Computed values

Crystal	Space group	System	Functional	Remark	Result	experiment
orthorhombic MnNi₂Ge₂	Cmcm	(001) surface, t_film = 5.0 Å	DFT-PBEsol	doubtful: it includes the strain energy of another functional's geometry	E_surf 1.17 J/m^2	-
cubic elemental iron	Fm3̄m	(111) surface, t_film = 21.6 Å	MACE-MPA-0 (machine-learned potential)	-	E_surf 2.41 J/m^2	Fe (Im-3m): mean surface energy 2 J/m²
cubic indium(II) telluride	Fm3̄m	(001) surface, t_film = 18.9 Å	DFT-PBE	-	calculated energy gap 0.00 eV	bulk InTe (I4/mcm): band gap 0.22 eV (polycrystal, optical absorption)
cubic TaNb₃	Fm3̄m	(110) surface, t_film = 9.4 Å	r2SCAN+rVV10	-	D(E) averaged from about 0.2 eV below to about 0.2 eV above E_F 1.288 states/eV per atom	-
orthorhombic LaTiGe₂	Cmcm	(001) surface, t_film = 8.3 Å	DFT (r2SCAN)	-	D(E) averaged from about 0.2 eV below to about 0.2 eV above E_F 0.993 states/eV per atom	-
TaSi3C2Ge2	P3m1	(11-20) surface, 8.4 Å film	DFT-PBEsol	-	E_surf 0.76 J/m^2	-
Ge3Si3N8	P-6	B substituting for Si, 1 in 6	PBE+D3(BJ)	doubtful: it includes the strain energy of another functional's geometry	substitutional energy 2.93 eV	-
tetragonal RuIrSi₂	P4/mmm	indium replacing iridium, substitution level 1/8	DFT-PBEsol	-	substitutional energy 3.62 eV	-
tetragonal Zn₂SSe	P4̄m2	neutral vacancy on the selenium sublattice, +3% biaxial (001) strain, 32-atom supercell, elemental reference states	SCAN	doubtful: it includes the strain energy of another functional's geometry	formation enthalpy 4.18 eV	-
BiSb3S2Te4	Cm	neutral Te vacancy (site 3 of 4), 30-atom cell, from the pure elements	PBE+D3	doubtful: it includes the strain energy of another functional's geometry	formation enthalpy 1.48 eV	-
trigonal WMoSTe₃	P3m1	antimony replacing tellurium (site 1 of 3), 16.7% Sb doping	DFT (LDA)	-	calculated energy of the lowest unoccupied state relative to the highest occupied state 0.000 eV	-
gallium monophosphide	-	(110) surface, t_film = 11.5 Å	DFT-PBE	-	E_surf 0.74 J/m^2	surface energy 1.9 J/m² (zinc-blende, (110) face)
trigonal BeCdHgSe₃	P3m1	gallium replacing beryllium, substitution level 1/4	r2SCAN+D3(BJ)	doubtful: the moment doesn't fit the electron count, so bands are partly filled on this k-mesh	calculated energy of the lowest unoccupied state relative to the highest occupied state 0.000 eV	-
monoclinic Na₂ZnGeO₄	C2/m	-	SevenNet-l3i5 (machine-learned potential)	without LO-TO splitting	highest optical phonon frequency at Γ 570 cm^-1	-
monoclinic HfTiS₄	Pc	-	hybrid DFT (HSE06)	-	calculated energy gap 1.37 eV	-
trigonal Ga₃PAsSb	P3m1	-	SevenNet-l3i5 (machine-learned potential)	-	minimum optical phonon frequency ω_min at the Γ point (imaginary modes negative) 51.14 cm^-1	-
monoclinic Sn₃GeS₆Se₂	C2/m	-	PET-OMAD-S (machine-learned potential)	-	polycrystalline shear wave velocity 2.373 km s⁻¹; Debye temperature Θ_D from the average sound velocity 276.4 K	-
tetragonal AgCu	P4/nmm	(001) surface, t_film = 21.5 Å	EAM (force field)	-	E_surf 0.94 J/m^2	-
rhombohedral InGaAl₂O₆	R3	-	SevenNet-0 (machine-learned potential)	-	atomic volume 10.0 Å3/atom	-
molybdenum	-	(110) surface, t_film = 8.9 Å	revPBE	doubtful: it includes the strain energy of another functional's geometry	E_surf 2.73 J/m^2	Mo (bcc, Im-3m): mean surface energy 2.2 J/m²
rock-salt vanadium(IV) carbide	Fm3̄m	(001) surface, t_film = 10.3 Å	DFT (r2SCAN)	-	D(E) averaged from about 0.2 eV below to about 0.2 eV above E_F 0.559 states/eV per atom	-
BN	P-6m2	sheet, 3 layers	DFT (LDA)	-	calculated smallest direct gap 4.377 eV	BN (hexagonal (layered), P63/mmc): smallest direct gap 6.42 eV (film, 300 K, photocurrent excitation spectroscopy)
rhombohedral HfZrC₂	R3̄m	(101̄0) surface, t_film = 5.7 Å	DFT-PBEsol	-	E_surf 4.03 J/m^2	-
orthorhombic GaAl₂N₃	Imm2	(010) surface, t_film = 4.7 Å	PBE+D3(BJ)	-	conduction band minimum below the vacuum level 3.81 eV	-
CaTlScN2	R3m	(11-20) surface, 3.4 Å film	GLLB-SC	-	calculated smallest direct gap 2.518 eV	-
tetragonal TiRuNiAl	P4mm	-	PET-OMat-S (machine-learned potential)	-	second-order elastic constant C44 78.61 GPa; ν_H 0.288; isotropic aggregate V_P 6.405 km s⁻¹; polycrystalline shear wave velocity 3.497 km s⁻¹; Debye temperature Θ_D from the average sound velocity 487.0 K	-
orthorhombic Sr₂SnS₄	Ama2	neutral vacancy on the tin sublattice, 28 atoms per supercell, pure elements as reference	DFT-PBEsol	-	formation enthalpy 3.39 eV	-
tetragonal SrScSi₄	I4̄m2	(100) surface, t_film = 4.2 Å	DFT (LDA)	doubtful	D(E) averaged from about 0.2 eV below to about 0.2 eV above E_F 0.463 states/eV per atom	-
tetragonal thallium monoselenide	-	(101) surface, t_film = 10.8 Å	DFT (r2SCAN)	-	conduction band minimum below the vacuum level 4.18 eV	-
monoclinic CaMgMn₃O₈	Cm	-	DFT (r2SCAN)	-	formation enthalpy -2.45 eV per atom	-
tetragonal WMo₃Ge₄Si₄	P4mm	arsenic replacing silicon (next to 3 Ge, 3 Mo, 2 Si and 2 W), substitution level 1/8	DFT-PBE	-	a-axis length 4.653 Å; cell parameter along the c axis 8.127 Å; avg. dopant–NN distance (10 neighbors) 2.708 Å; volume change per atom 1.037 %	-
orthorhombic Ga₄AlP₅	Imm2	-	DFT-PBEsol	doubtful	CBM effective mass 0.35 m₀	-